Computed values

Compound, Symmetry, System, experiment, Theory, Remark, Result
AsSb3Se4Te2, R3m, -, -, MVS, -, electron effective mass 0.17 m0
Ga3SbN3As, P3m1, lattice fixed to that of Ga3AlN3As, -, r2SCAN-L, -, calculated E_g 0.00 eV
HfPt4Se9Te, P3m1, +0.8% isotropic strain within the (0001) plane, -, r2SCAN+rVV10+SOC, -, calculated E_g 0.00 eV
CaCo2SiSb, Fmm2, -, -, GGA-PBEsol, -, V/N 16.7 A^3/atom
MgMn2Se2Te, Imm2, lattice fixed to that of MgZn2Se2Te, -, TM, -, largest single-site spin moment (m_max) 4.348 Bohr magnetons
Ba3In2O6, I4/mmm, -, volume 17.33 Å³/atom (diffraction), r²SCAN, -, V/N 17.4 A^3/atom
SnPbGe3Si3, Pm, +2% isotropic strain within the (001) plane, -, r²SCAN, -, D(E) averaged from about 0.2 eV below to about 0.2 eV above E_F 0.041 states/eV per atom; strain energy 8.731 meV/atom; average of the two in-plane principal stresses (tension taken as positive) 2.702 GPa
NiRh5, P-6m2, -, -, GGA-PBEsol, -, compression modulus 276 GPa
double perovskite Ba2ScNbO6, Fm-3m, at 8 GPa, -, GGA-PBEsol, -, lowest zone-centre optic mode frequency (negative when imaginary) 73.23 1/cm; orientation-averaged phonon thermal conductivity at room temperature 7.127 W/(m·K); average lattice thermal conductivity of the isotopically pure crystal at room temperature 7.146 W/(m·K)
In2AlGaP2Sb2, Pm, -, -, r2SCAN+D4, -, calculated lowest direct bandgap 0.451 eV
ErHBr2, P63/mmc, -, -, LDA+U, -, V/N 20.1 A^3/atom
CdHfO3, R-3, -, -, vdW-DF3-opt1, -, calculated lowest direct bandgap 3.097 eV
TiNbCr4, F-43m, -, -, DFT-LDA, -, D(E) averaged from about 0.2 eV below to about 0.2 eV above E_F 0.679 states/eV per atom
LaRu2GeP, I4mm, -, -, PET-OMat-S (machine-learned potential), -, lowest zone-centre optic mode frequency (negative when imaginary) 105.6 1/cm
La6IrO12, R-3, -, -, HSE, -, calculated E_g 2.16 eV
TiPtS2Se2, P-3m1, under 6 GPa, -, rVV10, -, lowest zone-centre optic mode frequency (negative when imaginary) 52.48 1/cm
alpha-Ta2C, P-3m1, -, "volume 13.77 Å³/atom (293 K, diffraction)", DFT-LDA, -, V/N 13.3 A^3/atom
Li2AcGaSe3S, Cm, -, -, r²SCAN, -, static dielectric constant κ 13.2
Pb2TeBrCl, C2/m, -, -, rVV10, -, orientationally averaged effective hole mass (harmonic average) 0.878 m0; Voigt–Reuss–Hill shear modulus 11.17 GPa; VRH-averaged elastic modulus E 28.99 GPa; Γ-point frequency of the computational cell's topmost phonon branch 156.6 1/cm; enthalpy of mixing ΔH_mix from the R-3m end members Pb2TeBr2 and Pb2TeCl2 1.913 meV/atom; isotropic Poisson ratio (VRH) 0.298
In3AlN2As2, R3m, -, -, r2SCAN+SOC, doubtful: it includes the strain energy of another functional's geometry, enthalpy of formation -0.12 eV/atom
CoZn, Pm-3m, -, -, optPBE-vdW, -, D(E) averaged from about 0.2 eV below to about 0.2 eV above E_F 1.513 states/eV per atom; average v_F 2.049 10⁵ m/s; DOS spin polarization near E_F -80.44 %; Voigt–Reuss–Hill shear modulus 54.75 GPa; VRH-averaged elastic modulus E 146.7 GPa; elastic stiffness c11 173.2 GPa
KNbTe2, P-6m2, -, -, DFT-LDA, -, orientationally averaged effective hole mass (harmonic average) 0.808 m0
LiPbN, P63mc, -, -, HSE, -, calculated E_g 1.70 eV
KSrCO3F, P-6m2, -2% isotropic strain within the (0001) plane, "unstrained KSrCO3F (P-6m2): a = 5.26, c = 4.696 Å (293 K, diffraction)", r²SCAN, -, unit cell dimension a 5.147 Å; c lattice constant 4.750 Å; calculated density 3.135 g/cm³; avg. NN distance r_NN 1.833 Å; shortest K nearest-neighbour distance 2.909 Å; distance from K to its farthest first-shell neighbor 2.972 Å